revPBE predicts that the (110) RhPd surface [P4/mmm, tetragonal] (film thickness 11.5 Å) has a density of states within about 0.2 eV of the Fermi energy of 1.856 states/eV per atom. PBE+D3(BJ) gives a two-dimensional crystal of ReSSe [P-3m1, trigonal] (number of layers: 3) a density of states within about 0.2 eV of the Fermi energy of 0.605 states/eV per atom. PBE predicts that MnCo3 [Pmmm, orthorhombic] has a density of states within about 0.2 eV of the Fermi energy of 1.558 states/eV per atom, a mean Fermi velocity ⟨vF⟩ of 1.991 10⁵ m/s, a spin polarization P close to the Fermi level of 0.44 %, a Hill shear modulus of 112.3 GPa, a Young's modulus (Voigt–Reuss–Hill average) of 279.1 GPa and a maximum site-projected spin moment of 1.480 μB. In the lab, Co0.75Mn0.25 (alloy, Fm-3m) shows an ordered moment of 0.6 μB (for Co, average moment). WC predicts that the (001) NaCl-type yttrium antimonide surface (film thickness 15.3 Å) has a density of states within about 0.2 eV of the Fermi energy of 0.144 states/eV per atom.